2H-CuGaO2 [P63/mmc] was studied in r2SCAN meta-GGA, where its bulk/shear modulus ratio equals 2.62, its P-wave velocity VP equals 6.47 km s⁻¹, its S-wave velocity VS equals 3.25 km s⁻¹, its average acoustic velocity equals 3.65 km s⁻¹, its Debye temperature TD equals 490 K and its minimum lattice thermal conductivity equals 1.5 W m⁻¹ K⁻¹.
Bi2AuSb2 [C2/m] was studied in r2SCAN+rVV10 (remark: metallic, and in good metals electrons carry most of the heat), where its bulk/shear modulus ratio equals 2.65, its P-wave velocity VP equals 2.94 km s⁻¹, its S-wave velocity VS equals 1.47 km s⁻¹, its average acoustic velocity equals 1.65 km s⁻¹, its Debye temperature TD equals 162 K and its minimum lattice thermal conductivity equals 0.36 W m⁻¹ K⁻¹.
Within r2SCAN meta-GGA, In6Y11Ge4 [I4/mmm] (remark: metallic, and in good metals electrons carry most of the heat) is found to have a bulk/shear modulus ratio of 1.55, a P-wave velocity VP of 4.64 km s⁻¹, a S-wave velocity VS of 2.73 km s⁻¹, an average acoustic velocity of 3.03 km s⁻¹, a Debye temperature TD of 305 K and a minimum lattice thermal conductivity of 0.65 W m⁻¹ K⁻¹.
Ni3CoMn4Ge4 [Pm] was studied in r2SCAN meta-GGA (remark: metallic, and in good metals electrons carry most of the heat), where its bulk/shear modulus ratio equals 2.18, its P-wave velocity VP equals 4.95 km s⁻¹, its S-wave velocity VS equals 2.64 km s⁻¹, its average acoustic velocity equals 2.95 km s⁻¹, its Debye temperature TD equals 371 K and its minimum lattice thermal conductivity equals 1.0 W m⁻¹ K⁻¹.
Within r2SCAN meta-GGA, Ga2Au2Mg2Y [R-3m] (remark: metallic, and in good metals electrons carry most of the heat) is found to have a bulk/shear modulus ratio of 2.24, a P-wave velocity VP of 4.00 km s⁻¹, a S-wave velocity VS of 2.11 km s⁻¹, an average acoustic velocity of 2.36 km s⁻¹, a Debye temperature TD of 259 K and a minimum lattice thermal conductivity of 0.62 W m⁻¹ K⁻¹.
Within r2SCAN meta-GGA, In2Au4Ag3 [C2/m] (remark: metallic, and in good metals electrons carry most of the heat) is found to have a bulk/shear modulus ratio of 5.86, a P-wave velocity VP of 3.19 km s⁻¹, a S-wave velocity VS of 1.19 km s⁻¹, an average acoustic velocity of 1.35 km s⁻¹, a Debye temperature TD of 153 K and a minimum lattice thermal conductivity of 0.45 W m⁻¹ K⁻¹.
Sc5TiZn4 [P4/mmm] was studied in r2SCAN meta-GGA (remark: metallic, and in good metals electrons carry most of the heat), where its bulk/shear modulus ratio equals 1.70, its P-wave velocity VP equals 5.52 km s⁻¹, its S-wave velocity VS equals 3.17 km s⁻¹, its average acoustic velocity equals 3.52 km s⁻¹, its Debye temperature TD equals 392 K and its minimum lattice thermal conductivity equals 0.92 W m⁻¹ K⁻¹.
Within r2SCAN meta-GGA, UNCl [P4/nmm] is found to have a bulk/shear modulus ratio of 1.78, a P-wave velocity VP of 4.11 km s⁻¹, a S-wave velocity VS of 2.33 km s⁻¹, an average acoustic velocity of 2.59 km s⁻¹, a Debye temperature TD of 293 K and a minimum lattice thermal conductivity of 0.71 W m⁻¹ K⁻¹.
tetragonal bismuthyl bromide was studied in r2SCAN+rVV10, where its bulk/shear modulus ratio equals 1.58, its P-wave velocity VP equals 3.16 km s⁻¹, its S-wave velocity VS equals 1.85 km s⁻¹, its average acoustic velocity equals 2.05 km s⁻¹, its Debye temperature TD equals 222 K and its minimum lattice thermal conductivity equals 0.50 W m⁻¹ K⁻¹. When it is measured, the Debye temperature is 168 K (single crystal, calorimetric, relaxation calorimetry).
In3YSe6 [P21/m] was studied in r2SCAN+rVV10, where its bulk/shear modulus ratio equals 2.45, its P-wave velocity VP equals 3.96 km s⁻¹, its S-wave velocity VS equals 2.04 km s⁻¹, its average acoustic velocity equals 2.28 km s⁻¹, its Debye temperature TD equals 233 K and its minimum lattice thermal conductivity equals 0.53 W m⁻¹ K⁻¹.
Cd4NaAs3 [R-3m] was studied in r2SCAN meta-GGA, where its bulk/shear modulus ratio equals 1.93, its P-wave velocity VP equals 3.41 km s⁻¹, its S-wave velocity VS equals 1.89 km s⁻¹, its average acoustic velocity equals 2.10 km s⁻¹, its Debye temperature TD equals 215 K and its minimum lattice thermal conductivity equals 0.47 W m⁻¹ K⁻¹.
Ca4AsNSe [I4mm] was studied in r2SCAN meta-GGA, where its bulk/shear modulus ratio equals 1.45, its P-wave velocity VP equals 5.78 km s⁻¹, its S-wave velocity VS equals 3.47 km s⁻¹, its average acoustic velocity equals 3.83 km s⁻¹, its Debye temperature TD equals 400 K and its minimum lattice thermal conductivity equals 0.87 W m⁻¹ K⁻¹.
GaInTi4N2 [P-6m2] was studied in r2SCAN meta-GGA (remark: metallic, and in good metals electrons carry most of the heat), where its bulk/shear modulus ratio equals 1.48, its P-wave velocity VP equals 7.08 km s⁻¹, its S-wave velocity VS equals 4.22 km s⁻¹, its average acoustic velocity equals 4.67 km s⁻¹, its Debye temperature TD equals 583 K and its minimum lattice thermal conductivity equals 1.5 W m⁻¹ K⁻¹.
PtScCa [P4/nmm] was studied in r2SCAN meta-GGA (remark: metallic, and in good metals electrons carry most of the heat), where its bulk/shear modulus ratio equals 4.25, its P-wave velocity VP equals 3.51 km s⁻¹, its S-wave velocity VS equals 1.49 km s⁻¹, its average acoustic velocity equals 1.68 km s⁻¹, its Debye temperature TD equals 172 K and its minimum lattice thermal conductivity equals 0.43 W m⁻¹ K⁻¹.
Mn2Sc [Fd-3m] was studied in r2SCAN meta-GGA (remark: metallic, and in good metals electrons carry most of the heat), where its bulk/shear modulus ratio equals 1.12, its P-wave velocity VP equals 5.26 km s⁻¹, its S-wave velocity VS equals 3.35 km s⁻¹, its average acoustic velocity equals 3.69 km s⁻¹, its Debye temperature TD equals 424 K and its minimum lattice thermal conductivity equals 0.99 W m⁻¹ K⁻¹.
MnZn2PN4 [I-42m] was studied in r2SCAN meta-GGA, where its bulk/shear modulus ratio equals 2.01, its P-wave velocity VP equals 7.69 km s⁻¹, its S-wave velocity VS equals 4.21 km s⁻¹, its average acoustic velocity equals 4.69 km s⁻¹, its Debye temperature TD equals 634 K and its minimum lattice thermal conductivity equals 1.8 W m⁻¹ K⁻¹.